Formula, Symmetry, experiment, Theory, Result
HfCu2P2, #164, -, r2SCAN, density 8.03 g/cm³; energy above competing phases -78 meV/atom; cohesive energy 4.90 eV/atom; states at Fermi level 0.10 per eV per atom
SrGeBr4, #10, -, r2SCAN+rVV10, formation energy -1.4 eV/atom
Ni4Mn5F18, P321, -, r2SCAN+U, "gain of a non-collinear order over the lowest collinear one 0.0 meV per magnetic atom; gain of a non-collinear order with the crystal held 0.0 meV per magnetic atom; gain of a non-coplanar order over the lowest flat or collinear one 0.0 meV per magnetic atom; gain of the lowest order found, collinear or not, over the try's own 0.0 meV per magnetic atom; net moment per magnetic atom with spins free to turn 1.89 μB; magnetisation with spins free to turn 0.61 T"
V2O3F, #74, "V2O3F (rutile, P42/mnm): density = 4.57 g/cm³ (X-ray density, X-ray cell)", HSE06+D3, calculated least direct gap 2.19 eV; density 4.51 g/cm³
KCoSi2O6, #15, -, r2SCAN, volume 11 Å³/atom
NaFeIr2O8, #13, -, HSE06, calculated least direct gap 1.52 eV; density 7.05 g/cm³
LaGdPtTe3, #63, -, r2SCAN, formation energy -1.4 eV/atom
LuThFe4P4, #123, -, r2SCAN, formation energy -0.9 eV/atom
CsNiBr3, P63/mmc, -, a test of r2SCAN+U+rVV10's magnetic order (no splitting calculated), mean altermagnetic splitting in HSE06 0.000 eV
Rb2PdSe2, Immm, -, HSE06, calculated least direct gap 2.42 eV
FeSi-type RuSi, P213, band gap = 0.31 eV (activated resistivity), HSE06, calculated least direct gap 0.87 eV
Zr2PbN, #194, -, r2SCAN, formation energy -1.1 eV/atom
TiSCl, #59, -, HSE06+D3, calculated band gap 1.3 eV
Rb3HgClF4, #123, -, r2SCAN, calculated band gap 2.7 eV
Si2H5O(OH), #4, -, r2SCAN+rVV10, net magnetic moment 0.0 μB/atom
LaTaO4, Cmcm, -, PBE, density 7.27 g/cm³; energy above competing phases 29 meV/atom; cohesive energy 7.35 eV/atom